DFT results

Task: estimate the PBEsol result for AlGa3N2P2 (space group P3m1).
Answer: density of electronic states g(E) within roughly 0.2 eV on either side of the Fermi level 0.090 states/eV per atom

Q: What does PBEsol give for CoNiSi2 (space group P4/mmm) (keeping the IrCoSi2 lattice)?
A: The density of electronic states g(E) within roughly 0.2 eV on either side of the Fermi level is 0.628 states/eV per atom and the average vF is 3.738 10⁵ m/s.

Q: What does WC give for zinc-blende MgS?
A: The computed band-gap energy is 3.28 eV.

Q: What does PBE give for N5Nb3Ta2 (space group P-6m2) (-1.5% (0001) biaxial strain)?
A: The E(ε) − E(0) is 11.88 meV/atom and the ⟨σ∥⟩ (tension positive) is -11.91 GPa.

Q: What does PBEsol give for MgZn2-type Fe2Hf?
A: The ρ is 11.94 g/cm^3, the average nearest-neighbor distance ⟨dNN⟩ is 2.555 Å, the cell length a is 4.854 Å, the lattice constant c is 7.913 Å and the average nearest-neighbor distance at the 16-coordinate Hf site is 2.875 Å.
Measurements on it find a = 4.978, c = 8.137 Å (MgZn2 type (C14)).

Task: estimate the SevenNet-0 (machine-learned potential) result for Ca2O6SbTi (space group P4/mmm).
Answer: volume 13.0 Å³ per atom

Q: What does LDA give for BN (space group P6_3/mmc) (NiAs-type before relaxation)?
A: The volume is 5.3 Å³ per atom.
In experiments on BN (F-43m), the volume is 5.91 Å³/atom (diffraction).

Q: What does PBEsol give for BaSrZr2O6 (space group P4/mmm)?
A: The volume is 14.4 Å³ per atom.

Task: estimate the PBEsol result for C3HfNb4 (space group P6_3/mmc).
Answer: density of electronic states g(E) within roughly 0.4 eV on either side of the Fermi level 0.567 states/eV per atom

Q: What does PBE give for BiSn (space group Fm-3m) (+2% uniaxial strain along [110]) (remark: doubtful: the k-mesh, or the interpolation on it, may be too coarse)?
A: The density of electronic states g(E) within roughly 0.2 eV on either side of the Fermi level is 0.632 states/eV per atom and the average vF is 12.34 10⁵ m/s.

Task: estimate the PET-OMAD-S (machine-learned potential) result for Al2InN4Sc (space group R3m).
Answer: G_VRH 132.7 GPa, Young's modulus (Voigt–Reuss–Hill average) 331.5 GPa, elastic tensor component C11 427.3 GPa, elastic tensor component C12 151.3 GPa, elastic tensor component C13 86.04 GPa and elastic tensor component C33 480.5 GPa

Task: estimate the MACE-MPA-0+D3(BJ) (machine-learned potential) result for HfSnO4 (space group P21212).
Answer: volume 12.2 Å³ per atom